DFT results

Calculations on the (001) surface of SnGeO4 [P21/c] (10.2 Å film) with r2SCAN meta-GGA yield a calculated Eg of 1.53 eV.
Calculations on LuScSiGeO7 [P1] with vdW-DF (remark: doubtful) yield an electron effective mass of 3.04 m_e.
With DFT (PBE), we obtain for LiPdAgIn(110) [F-43m] (6.8 Å slab) (remark: doubtful: it includes the strain energy of another functional's geometry) an E_surf of 0.89 J m-2.
With DFT (PBEsol), we obtain for V substituting for Ti in Ti2CGe MAX phase [P63/mmc] (1 in 16) (remark: doubtful: it includes the strain energy of another functional's geometry) a substitution energy of 0.69 eV.
With DFT (PBEsol), we obtain for the (11-20) surface of CdHgAsI [R3m] (4.6 Å film) (remark: doubtful: it includes the strain energy of another functional's geometry) an E_surf of 0.19 J m-2.
Calculations on the (010) surface of NbW2 [Cmmm] (6.8 Å film) with DFT (PBE) yield an E_surf of 2.98 J m-2.
With PBEsol+D3(BJ), we obtain for PbMg2I3Br3 [Pm] a V/N of 30.0 Å^3/atom.
Calculations on neutral interstitial N in hexagonal InN (supercell of 36 atoms) with PBEsol+D3 (remark: doubtful: the moment doesn't fit the electron count, so bands are partly filled on this k-mesh) yield a calculated HOMO-LUMO gap of 0.000 eV.
With DFT (PBE), we obtain for 211 MAX phase Nb2AlC(10-10) (5.4 Å slab) a ⟨dNN⟩ of 2.293 Å, a geometric slab thickness excluding atomic radii of 5.780 Å and a closest atom–atom distance of 2.146 Å.
Calculations on the (11-20) surface of HfSiC2 [R3m] (8.3 Å film) with r2SCAN meta-GGA yield a conduction band minimum below the vacuum level of 2.89 eV.
Calculations on Sn3Se5S [R3] with r2SCAN+D3(BJ) (remark: doubtful: it includes the strain energy of another functional's geometry) yield an alloy formation enthalpy from the P-3m1 parent compounds SnS2 and SnSe2 of 3.362 meV atom⁻¹.
In experiments on Ga0.25Al0.75N (alloy, wurtzite, P63mc), the band gap is 5.25 eV (film, 300 K, deep-UV photoluminescence). With LAK, we obtain for Ge on the Ga site (site 1 of 2) in ordered Ga0.25Al0.75N [Cm] (1 out of 4) a calculated largest eigenvalue gap in the neighborhood of the Fermi level of 3.983 eV and a calculated HOMO-LUMO gap of 0.000 eV.
With DFT-LDA, we obtain for CaAu2Cd [Fm-3m] an electronic density of states near the Fermi level (within about 0.4 eV) of 0.365 states/eV per atom.
With PBE0@PBE, we obtain for La2YLuO6 [Cm] a calculated Eg of 6.71 eV.
With rev-vdW-DF2, we obtain for MoSn2S6 [R-3] an a-axis length of 6.396 Å, a cell parameter along the c axis of 16.47 Å, a mass density of 4.488 g cm⁻³ and an average interlayer spacing of 5.490 Å.
Calculations on YRe2SiC [Cmcm] with r2SCAN meta-GGA yield a V/N of 15.5 Å^3/atom.
Calculations on Li2LuIn [Fm-3m] with DFT (PBE) yield an a-axis length of 6.773 Å.
Calculations on S substituting for N in Zr2CN [R-3m] (1 in 7) with DFT (PBEsol) yield a substitution energy of 1.64 eV.
Calculations on Cd on the Li site (site 1 of 2) in ordered Li0.8Na0.2F [I4/mmm] (1 out of 20) with r2SCAN meta-GGA yield a net spin magnetization integrated over the cell of 1 μB and a maximum site-projected spin moment of 0.144 μB.
Calculations on a neutral vacancy on the Zn sublattice (site 2 of 2) in Cd2ZnTe3 [P3m1] (supercell of 36 atoms) with DFT (PBE) (remark: doubtful: the moment doesn't fit the electron count, so bands are partly filled on this k-mesh) yield a net spin magnetization integrated over the cell of 1.511 μB and a maximum site-projected spin moment of 0.147 μB.
With DFT (PBEsol), we obtain for Ni3Sn2Sb2(110) [C2/m] (11.4 Å slab) a work function Φ of 4.50 eV.
Calculations on Cu3TaSe3S [R3m] with DFT-LDA (remark: doubtful: it includes the strain energy of another functional's geometry) yield a ΔHf of -0.43 eV per atom.
With DFT (PBE), we obtain for a neutral Mo-on-Se antisite (site 5 of 7) in W3MoSe7Te [P3m1] (36-atom cell) a net spin magnetization integrated over the cell of 2 μB and a maximum site-projected spin moment of 1.915 μB.
Calculations on a sheet of WMoO6 [Pm] (2 layers) with r2SCAN meta-GGA yield a calculated Eg of 0.99 eV.
With HSE06@PBE, we obtain for In2AlGaO6 [R3] a calculated Eg of 3.38 eV.
Calculations on a nanosheet of HfVSe4 [P2/m] (2-layer-thick film) with PBE+D3(BJ) yield a net magnetization of 0.19 Bohr magnetons per atom.
Measurements on Al4C3 (R-3m) find a formation enthalpy of -223.4 kJ/mol (powder, 298.15 K, oxygen bomb combustion calorimetry). With PBE+D3(BJ), we obtain for rhombohedral Al4C3 [R-3m] (remark: doubtful: it includes the strain energy of another functional's geometry) a ΔHf of -0.12 eV per atom.
In experiments on BiFeO3 (perovskite), the saturation moment per atom is 0.01 μB (in a saturating field, 5 K, weak ferromagnetism of canted antiferromagnet, epitaxial film, SQUID magnetometry). Calculations on rhombohedral BiFeO3 with BLYP (remark: not the ground state) yield a net magnetization of 0.72 Bohr magnetons per atom.
Calculations on ordered Cd0.2Zn0.8S(11-20) [R3m] (7.7 Å slab) with DFT (PBEsol) yield an E_surf of 0.43 J m-2.
Measurements on SiO2 (quartz, P3121) find a mean surface energy of 0.78 J/m² (powder). Calculations on α-quartz SiO2(0001) [P3221] (5.4 Å slab) with DFT (PBEsol) yield an E_surf of 2.37 J m-2.
With rev-vdW-DF2, we obtain for a neutral vacancy on the S sublattice (site 2 of 4) in ordered Sn0.25Ge0.75S [Pm] (supercell of 32 atoms) an average nearest-neighbor outward relaxation at the defect site of -0.333 Å and a largest displacement of a host atom of 0.433 Å.
Calculations on the (11-20) surface of TlAlPAs [P3m1] (4.1 Å film) with optB88-vdW yield a conduction band minimum below the vacuum level of 4.06 eV.